## HfZrVN3 (space group P3m1), +4.5% shear strain between [11-20] and [0001]
PBEsol results
remark: doubtful
electronic density of states near the Fermi level (within about 0.2 eV): 0.505 states/eV per atom

## La<sub>2</sub>RuAlO<sub>6</sub> (space group P4/mmm)
r2SCAN results
remark: doubtful: it includes the strain energy of another functional's geometry
heat of formation: -2.91 eV atom⁻¹

## half-Heusler MgAuSn
PBEsol results
cell volume per atom: 22.0 A^3/atom
experiment: volume = 21.95 Å³/atom (diffraction)

## CsLuS<sub>2</sub> (space group R-3m)
PBE results
calculated bandgap: 2.10 eV

## Mg<sub>2</sub>Cd<sub>4</sub>S<sub>3</sub>Se<sub>3</sub> (space group P3m1), at p = 2 GPa
HSE06@PBE results
calculated lowest direct bandgap: 1.938 eV

## InS (indium monosulfide), two-dimensional structure, -1.5% in-plane uniaxial strain perpendicular to the shortest lattice vector
PBE results
remark: doubtful
hole effective mass (harmonic mean over directions): 4.276 m₀

## B<sub>2</sub>O<sub>3</sub> (boron trioxide) (space group R-3c), under biaxial strain of +1% in the (0001) plane
r²SCAN+rVV10 results
strain perpendicular to the (0001) plane: 0.219 %

## SrNi<sub>2</sub>Sb<sub>2</sub> (space group P-4m2)
r²SCAN+rVV10 results
remark: doubtful
electronic density of states near the Fermi level (within about 0.2 eV): 0.489 states/eV per atom

## CdMn<sub>2</sub>ZnSe<sub>4</sub> (space group Pm)
MACE-MPA-0 (machine-learned potential) results
remark: not the ground state
frequency of the lowest Γ-point optical mode (negative values denote imaginary frequencies): 36.71 cm^-1

## KLiTaNbO6 (space group R3)
PBEsol results
CBM effective mass: 1.17 m₀

## HfTa<sub>5</sub>C<sub>6</sub> (space group P-3m1), ε_[0001] = -1.2%, uniaxial
PBEsol results
cell volume per atom: 11.1 A^3/atom

## Ta<sub>4</sub>WMo<sub>3</sub>N<sub>8</sub> (space group C2/m), under biaxial strain of +0.75% in the (010) plane
PET-OMat-S (machine-learned potential) results
E(ε) − E(0): 2.527 meV per atom
mean biaxial stress (tension positive): 5.028 GPa

## HfZrSi<sub>2</sub>O<sub>8</sub> (space group I-4m2), ε_[100] = -1.6%, uniaxial
PET-OMat-S (machine-learned potential) results
E(ε) − E(0): 3.113 meV per atom
σ (uniaxial, tension positive): -5.768 GPa

## ordered Sc<sub>0.5</sub>Ga<sub>0.5</sub>N (space group R-3m), ε_[11-20] = -3%, uniaxial
PBEsol results
lattice constant c: 14.86 Å
mass per unit volume: 5.818 g/cm3
mean distance to the closest neighbouring atom: 2.118 Å
shortest Ga–neighbor distance in the first coordination shell: 2.098 Å
longest Ga bond length in the first coordination shell: 2.230 Å
strain averaged over the two transverse directions: 0.947 %

## In2Ga2SSe3 (space group R3m), -0.8% biaxial strain in the (0001) plane
PET-OMAD-S+D3(BJ) (machine-learned potential) results
E(ε) − E(0): 0.967 meV per atom
mean biaxial stress (tension positive): -0.815 GPa

## ordered Si<sub>0.5</sub>Ge<sub>0.5</sub> (space group I2<sub>1</sub>2<sub>1</sub>2<sub>1</sub>)
PET-OMAD-S (machine-learned potential) results
cell volume per atom: 21.2 A^3/atom